Ba2SmInSe5 (Cmc21): calculated and measured properties

### Volume
| source | value | notes |
|---|---|---|
| vdW-DF2 | 33.5 Å³/atom | calculated |
| GGA-PBEsol | 29.24 Å³/atom | calculated |
| RPBE | 32.87 Å³/atom | calculated |
| revTPSS | 30.29 Å³/atom | calculated |
| GGA-PBE | 31.19 Å³/atom | calculated |
| r²SCAN | 30.83 Å³/atom | calculated |
| PBE0 | 30.74 Å³/atom | calculated |
| HSEsol | 29.49 Å³/atom | calculated |
| AM05 | 29.9 Å³/atom | calculated |
| HSE | 30.78 Å³/atom | calculated |
| revPBE | 32.41 Å³/atom | calculated |
| LDA | 28.21 Å³/atom | calculated |
| BLYP | 33.51 Å³/atom | calculated |
| r2SCANh | 30.76 Å³/atom | calculated |
| lab | 29.67 Å³/atom | 153 K, diffraction |